First-principles data

CoPd (R-3m), at 9 GPa by DFT-PBEsol → DOS near E_F (about ±0.2 eV) 1.036 states/eV per atom, avg. Fermi velocity v_F 3.714 10⁵ m/s, spin polarization near the Fermi level -72.66 %, maximum local spin moment 1.849 μ_B, E_MCA (positive: easy axis, negative: easy plane) 0.133 meV per atom, uniaxial magnetocrystalline anisotropy constant K_u (positive for easy axis) 1.736 MJ/m³ [measured: Co0.5Pd0.5 (alloy, Fm-3m) at ambient pressure: ordered moment 1.97 μB (for Co, magnetic diffuse neutron scattering)]
VAu2 (Cmcm) by DFT-PBEsol → volume per atom 16 A^3/atom [measured: volume 15.93 Å³/atom (diffraction)]
Sn6CuTe2 (P-62m) by DFT (LDA) → DOS near E_F (about ±0.2 eV) 0.504 states/eV per atom
MgY2Zn2Cd2 (P-1), P-1 order with 43% unlike pairs by DFT-r2SCAN → volume per atom 22 A^3/atom